Computed values

When Ti2N2O (space group Cmc21) is calculated with MACE-MPA-0 (machine-learned potential) (remark: without LO-TO splitting), the highest zone-center phonon is 743 cm⁻¹. We ran PBE0 on Ga3As2Sb (space group I-4m2) and found that its computed band gap is 1.5 eV. We ran PBEsol on a sheet of TaNbS2Se2 (+1% uniaxial strain along a shortest lattice vector) and found that its lattice constant a is 3.412 Å, its lattice constant b is 5.833 Å, its mean distance to the nearest neighbour is 2.498 Å, its height between the outermost atoms is 3.385 Å, its shortest distance from Ta to its first shell of neighbours is 2.449 Å and its longest distance from Ta to its first shell of neighbours is 2.587 Å. Experimentally, Co4N (Pm-3m) has an ordered moment of 1.75 μB (film, for Co, 17 K, polarised neutron reflectivity at 0.5 T). We ran LDA on γ′-Co4N (fixed Mn4N cell) and found that its density of states at the Fermi level is 1.563 states/eV per atom, its spin polarisation near the Fermi level is -80.38 % and its largest spin moment on one atom is 1.851 μB. We ran HSE06 on AgNaCl2 (space group P4/mmm) and found that its computed smallest direct gap is 4.976 eV. When TiO2(B) (-2% uniaxial deformation along [010]) is calculated with Buckingham (force field), the energy relative to the unstrained cell is 4.602 meV/atom and the uniaxial stress, positive in tension is -6.241 GPa. Measurements on LiF (Fm-3m) find an electronic permittivity of 1.96 and a refractive index of 1.3943 (single crystal, at 589 nm). When LiF is calculated with PBEsol, the mean electronic relative permittivity is 2.083, the long-wavelength refractive index (mean over directions) is 1.443 and the birefringence (extraordinary less ordinary index) is 0.000. We ran PBE+U on FeSr3Ge5O14 (space group C2) and found that its formation energy is -2.5 eV per atom. When Pb8S2Se5Te (space group Pm) is calculated with PBE (remark: doubtful), the hole mass (harmonic mean over directions) is 0.123 m_e. When Zn2CdMgS4 (space group Amm2) (ε_biax = +2.4% in the (010) plane) is calculated with PBEsol, the volume is 22 Å³ per atom. When SnGeSe4 (space group C2) is calculated with PBE+D3(BJ), the formation energy is -0.2 eV per atom. We ran MACE-MPA-0 (machine-learned potential) on Ta2Sc3N3O4 (space group I-4m2) and found that its lowest optical phonon at the zone centre (negative if imaginary) is -242.0 cm⁻¹.